Simulation summary

[r2SCAN+D4] GaTeBr (Pnnm, No. 58): minimum energy spacing between the highest and second-highest valence bands near the band edge = 0.00 eV, lowest hole effective mass in any crystal direction = 0.40 mₑ, effective hole mass m_h* along the direction of largest mass = 4.09 mₑ, energy separation between the highest and second-highest valence bands at the VBM k-point = 0.11 eV, in-plane hole effective mass anisotropy (max/min) = 2.6, minimum in-plane hole mass m_h* = 0.40 mₑ
[r2SCAN, of the electrons alone, at long wavelengths] MgZrN2 (R-3m, No. 166): optical index n = 2.773, refractive index anisotropy (Δn) = 0.415
[AMSET (r2SCAN's bands fitted to HSE06's, with spin-orbit coupling)] Hf3N4 (Fd-3m), temperature: 300, bands: hse06, carriers: electrons, doping: 19: fraction of electron scattering due to polar phonons in the pure crystal at 300 K = 98 %, intrinsic electron–polar-phonon scattering rate at 300 K = 20.4 per ps, electrical conductivity at an electron concentration of 10¹⁹ cm⁻³ and 300 K (AMSET) = 489 S/cm, thermoelectric power from AMSET for 10¹⁹ electrons/cm³ at 300 K = -171 μV/K
[r²SCAN] RhO(OH) (Pmn21): ρ = 6.83 g cm⁻³, energy relative to the most stable decomposition products = -49 meV/atom, cohesive energy per atom = 4.39 eV/atom
[HSE06] VWO5(OH) (P1, No. 1): computed direct band gap = 3.39 eV, computed fundamental gap including spin–orbit effects = 3.39 eV
[r2SCAN+rVV10] SiBr2Cl4 (P1, No. 1): formation energy per atom = -1.0 eV/atom
[r2SCAN+rVV10] Ta3Au7Cd6 (P4/mmm), no spin: volume = 18 Å³/atom
[PBE] TaRhGe (Pnma, No. 62): computed E_gap = 0.0 eV
[HSE06] Tl2GeF6 (thallium hexafluorogermanate) (Fm-3m, No. 225): computed direct band gap = 6.03 eV
[r²SCAN] LaCoSn2 (Cmcm, No. 63): ρ = 7.56 g cm⁻³, energy relative to the most stable decomposition products = 25 meV/atom, cohesive energy per atom = 4.29 eV/atom, density of states at the Fermi level = 0.22 per eV per atom
[HSE06] bismutocolumbite (bismuth niobate): total (electronic + ionic) dielectric constant = 49 [measured: static permittivity 42 (with 0.75 wt% of V₂O₅ added, by microwave dielectric measurement, on a polycrystal over 94% dense)]
[r2SCAN+rVV10] HgTl3Bi (I4mm, No. 107): formation energy per atom = 0.0 eV/atom